CaSc2ZrO6 (P21/c)
functional: rigid-ion Morse (force field)
volume: 12.8 Å3/atom

ZnSiP2 (zinc silicon phosphide) (R3m)
functional: DFT-PBEsol
volume: 18.9 Å3/atom

Co5Pd (P-3m1)
functional: DFT-PBEsol
volume: 11.2 Å3/atom

PbCuO2 (P4/mmm)
functional: MACE-MPA-0 (machine-learned potential)
volume: 14.2 Å3/atom

rutile germanium dioxide, -1% biaxial strain in the (001) plane
functional: DFT-PBE
volume: 9.6 Å3/atom
lab value: unstrained GeO2 (P42/mnm): volume 9.22 Å³/atom (diffraction)

Co3FeZr8 (C222)
functional: DFT-PBE
volume: 18.6 Å3/atom

MgAl2S4 (magnesium thioaluminate) (Pnma), +0.75% biaxial strain in the (010) plane
functional: PET-OMat-S+D3(BJ) (machine-learned potential)
volume: 18.9 Å3/atom
lab value: unstrained MgAl2S4 (Pnma): volume 19.10 Å³/atom (diffraction)

rock-salt AgCl (Fm-3m), +1.5% biaxial strain in the (110) plane
functional: vdW-DF
volume: 24.3 Å3/atom
lab value: unstrained AgCl (Fm-3m): volume 21.33 Å³/atom (diffraction)

AlCu2InTe4 (I-4)
functional: DFT-PBEsol
volume: 28.1 Å3/atom

GaO3Sc (R-3)
functional: PET-MAD-S 1.6 (machine-learned potential)
volume: 10.7 Å3/atom

BaHf2S6Sr (P-6m2)
functional: DFT-PBEsol
volume: 23.7 Å3/atom

HfSe2 (hafnium diselenide) (P4_2/nmc), at 1 GPa
functional: PET-OMat-S+D3(BJ) (machine-learned potential)
volume: 23.1 Å3/atom

BC2Sc2 (I4/mmm)
functional: WC
volume: 11.6 Å3/atom

Cd2HgSeTe2 (I-4m2)
functional: revPBE+D3(BJ)
volume: 32.4 Å3/atom

MgZnO2 (Pmn21), -1% biaxial strain in the (001) plane
functional: DFT-PBEsol
volume: 11.7 Å3/atom

Pb2S3SeZn2 (P3m1)
functional: PET-OMat-S (machine-learned potential)
volume: 27.9 Å3/atom

K2AgCoF6 (Fm-3m), +0.5% biaxial strain in the (001) plane
functional: DFT-PBE
remark: doubtful
volume: 15.8 Å3/atom

Cu2Se2Tl (I4/mmm), -1.2% biaxial strain in the (100) plane
functional: DFT-PBEsol
volume: 19.9 Å3/atom

C7Ge (P-43m)
functional: DFT-r2SCAN
volume: 7.1 Å3/atom

cubic antiperovskite CMn3Zn, spins ferromagnetic
functional: AM05
volume: 11.1 Å3/atom

IrRu (P-6m2)
functional: DFT-PBE
volume: 14.1 Å3/atom

AlInO3 (R3c), -4.5% uniaxial strain along [11-20]
functional: MACE-MPA-0 (machine-learned potential)
volume: 10.4 Å3/atom

CsNaO6Ta2 (P4/mmm)
functional: DFT-PBE
volume: 13.4 Å3/atom

FeGa8Lu2 (P4/mmm)
functional: DFT-PBE
volume: 17.7 Å3/atom

CuInP2Se6 (P-31c), -0.75% biaxial strain in the (0001) plane
functional: PBE+D3(BJ)
volume: 22.5 Å3/atom

orthorhombic tridymite (silica) (C222_1)
functional: rigid-ion Morse (force field)
volume: 15.2 Å3/atom
lab value: volume 15.08 Å³/atom (diffraction)

Pb2ZrNbO6 (P4/mmm), +1% uniaxial strain along [001]
functional: DFT-PBE
volume: 14.3 Å3/atom

MoSe4W (P-6m2)
functional: PBE+D3(BJ)
volume: 19.8 Å3/atom

Ge2Sb2Te5 (GST) (Cm), -1.2% uniaxial strain along [010]
functional: SevenNet-0 (machine-learned potential)
volume: 32.2 Å3/atom

AgPbPt (Imma)
functional: DFT (LDA)
volume: 19.2 Å3/atom

Cd2S5Zn3 (R3m), +2.4% biaxial strain in the (0001) plane
functional: PET-OMAD-S (machine-learned potential)
volume: 22.0 Å3/atom

rock-salt tin monosulfide (Fm-3m)
functional: DFT-PBEsol
volume: 23.5 Å3/atom
lab value: volume 24.39 Å³/atom (diffraction)